Simulation summary

tetragonal Rh₃La₂MgGe₄ (space group P4̄m2) | r²SCAN | unit-cell edge length a 4.314 Å | lattice parameter c 10.44 Å
monoclinic AlNi₄Fe (space group C2/m), (100) surface plane, 3.8 Å thick | GGA-PBEsol | net magnetization 0.8 μ_B/atom
tetragonal Al₃PdCe, (100) surface plane, 6.4 Å thick | HSE | calculated electronic band gap 0.0 eV [measured: bulk Al3PdCe (alloy, I4mm): band gap = 0 eV (metallic, no gap)]
rhombohedral TcNa₂I₆ (space group R3̄) | LDA (remark: doubtful: it includes the strain energy of another functional's geometry) | heat of formation -0.9 eV atom⁻¹
tetragonal AlAg₅ (space group P4/mmm), neutral Ag vacancy defect (Vac_{Ag}) (site 2 of 3), 24 atoms per supercell | r2SCAN+D3(BJ) | DOS within ~0.4 eV of E_F 0.286 states/eV per atom
MgAlInTe4 (space group Ama2) | HSE | mean In–neighbor distance (4 nearest neighbors) 2.819 Å
tetragonal GaRh₂CaSi (space group P4/nmm), Tl dopant on a Ga site (Tl_{Ga}), 1/6 substitution | r²SCAN | unit-cell edge length a 4.152 Å | lattice parameter c 10.09 Å | mean dopant–neighbour distance over the 4 closest atoms 2.687 Å | relative change in volume per atom 1.711 %
monoclinic ZrTl₂Br₆ (space group C2/m), (001) surface plane, 12.2 Å thick | HSE | specific surface energy 0.0 J/m²